formula  space group  theory  volume [A^3/atom]  measured
aluminum monotelluride  P6_3/mmc  HSE06+D3  29.5  -
ScSrSi4N7  P6_3mc  DFT-r2SCAN  11.1  -
pyrite-type rhodium ditelluride  -  r²SCAN+rVV10  22.6  volume = 22.27 Å³/atom (diffraction)
InPd2Te  P-6m2  DFT-r2SCAN  20.7  -
Mg4TeSe2S  Pmn21  DFT-r2SCAN  27.0  -
AlSbO3  P2_1/c  DFT-HSE06  12.7  -
Y2Te5  Cmcm  r²SCAN+D4  29.7  -
Al2InP3  Cc  DFT-HSE06  22.1  -